DFT results

| Formula | Space group | Case | Theory | Result | measured |
|---|---|---|---|---|---|
| HgF2 | Pnma | +3% uniaxial strain along [100] | DFT (r2SCAN) | atomic volume 13.0 Å3/atom | unstrained HgF2 (Fm-3m): volume = 14.17 Å³/atom (diffraction) |
| cesium hexachloroantimonate(V) | R3̄ | -2.4% biaxial strain in the (0001) plane | RS-DDH | calculated Eg (direct) 4.853 eV | - |
| MgSi₂ | R3̄m | - | DFT (r2SCAN) | electronic DOS in a window of about ±0.2 eV centered on the Fermi energy 0.240 states/eV per atom; mean magnitude of the group velocity on the Fermi surface 7.833 10⁵ m/s; isotropically averaged Drude plasma energy 4.754 eV; bare in-plane plasma frequency ωp,ab 3.957 eV; Drude plasma energy ħω_p along the c axis 6.040 eV; (ρλ)_avg over directions 18.82 10⁻¹⁶ Ω m² | - |
| Sc₂PbSnO₆ | R3 | +2% biaxial strain in the (0001) plane | hybrid DFT (HSE06) | relative change in the (0001) interplanar spacing -1.694 % | - |